Simulation summary

Within MACE-MPA-0 (machine-learned potential), orthorhombic ZnSr$_{2}$SbP (space group Ima2) is found to have a volume of 29 Å³ per atom.

rhombohedral SnSrS$_{3}$ (space group R$\bar{3}$) was studied in r²SCAN, where its volume equals 26 Å³ per atom.

Within r²SCAN, orthorhombic Ga$_{4}$ZrSc (space group Imm2) is found to have a volume of 18 Å³ per atom.

L12 Pd$_{3}$Fe was studied in MEAM (force field), where its volume equals 14 Å³ per atom.

Within GGA-PBEsol, monoclinic PtRh$_{3}$Mn (space group P2$_{1}$/m) (remark: not the ground state) is found to have a volume of 14 Å³ per atom.

Within GGA-PBEsol, Y3MnAl3Ge2 (space group No. 189) is found to have a volume of 19 Å³ per atom.

Within PET-OMat-S (machine-learned potential), tetragonal CuBaPS$_{4}$ (space group I$\bar{4}$) is found to have a volume of 27 Å³ per atom.

monoclinic MgKSbBr$_{4}$Cl$_{2}$ (space group C2) was studied in HSE06, where its volume equals 34 Å³ per atom.

Within GGA-PBEsol, Mg2LaInSi (space group I4mm) is found to have a volume of 23 Å³ per atom.

monoclinic Sn$_{2}$S$_{2}$SeTe (space group Pm) was studied in rev-vdW-DF2, where its volume equals 26 Å³ per atom.

Within GGA-PBEsol, monoclinic lanthanum dititanate (space group C2/m) is found to have a volume of 16 Å³ per atom. Experimentally, La2Ti2O7 (P21) has a volume of 12.65 Å³/atom (diffraction).

monoclinic ordered In$_{0.6}$Al$_{0.4}$P (space group C2/m) was studied in PET-MAD-S 1.6 (machine-learned potential), where its volume equals 19 Å³ per atom.

orthorhombic V$_{3}$C (space group Cmcm) was studied in r²SCAN+rVV10, where its volume equals 11 Å³ per atom.

hexagonal Ba$_{3}$As$_{2}$Bi (space group P$\bar{6}$2m) was studied in PET-OMAD-S (machine-learned potential), where its volume equals 38 Å³ per atom.

Within r²SCAN, tetragonal WNb$_{2}$ (space group I4/mmm) is found to have a volume of 17 Å³ per atom.

cubic ordered W$_{0.25}$Mo$_{0.75}$ (space group Fm$\bar{3}$m) was studied in GGA-PBEsol, where its volume equals 15 Å³ per atom.

orthorhombic IrNbB$_{3}$ (space group Cmcm) was studied in PET-MAD-S 1.6 (machine-learned potential), where its volume equals 10 Å³ per atom.

Within r²SCAN, hexagonal Al$_{3}$Rh (space group P6$_{3}$/mmc) is found to have a volume of 15 Å³ per atom.

tetragonal ordered Sr$_{0.5}$Ca$_{2.5}$Mg$_{2}$ (space group P4/mmm) was studied in SevenNet-l3i5 (machine-learned potential), where its volume equals 35 Å³ per atom.

rhombohedral BiSc$_{3}$N (space group R$\bar{3}$m) was studied in r²SCAN, where its volume equals 18 Å³ per atom.

arsenopyrite-type FeAsSe was studied in MACE-MPA-0 (machine-learned potential), where its volume equals 16 Å³ per atom.

Within r²SCAN, tetragonal Al$_{2}$VTi (space group P4/mmm) is found to have a volume of 15 Å³ per atom.

orthorhombic Ir$_{3}$Ru$_{2}$NiBa$_{3}$Sb$_{6}$ (space group F222) was studied in r²SCAN, where its volume equals 25 Å³ per atom.

Within HSE06, orthorhombic FeZrP (space group Pnma) is found to have a volume of 14 Å³ per atom.

monoclinic SbIn$_{3}$S$_{6}$ (space group P2$_{1}$/m) was studied in r²SCAN, where its volume equals 24 Å³ per atom.

orthorhombic CdCa$_{2}$PSb (space group Cmc2$_{1}$) was studied in PET-OMAD-S (machine-learned potential), where its volume equals 26 Å³ per atom.

Within r²SCAN, monoclinic Cd$_{3}$ZnMg$_{2}$Se$_{4}$Te$_{2}$ (space group Cm) is found to have a volume of 29 Å³ per atom.

monoclinic ordered Sn$_{0.5}$Si$_{0.4}$Ge$_{0.1}$ (space group Cm) was studied in GFN1-xTB (tight binding), where its volume equals 27 Å³ per atom.

Within r²SCAN+rVV10, BaY2O2 (space group I4/mmm) is found to have a volume of 29 Å³ per atom.

Within r²SCAN+rVV10, monoclinic MnMg$_{2}$IBr$_{5}$ (space group Cm) is found to have a volume of 28 Å³ per atom.

Within r²SCAN+rVV10, Mo2Sn2Se5S3 (space group Pm) is found to have a volume of 23 Å³ per atom.

Within r²SCAN, trigonal HfSc$_{3}$C$_{2}$S$_{2}$ (space group P3m1) is found to have a volume of 15 Å³ per atom.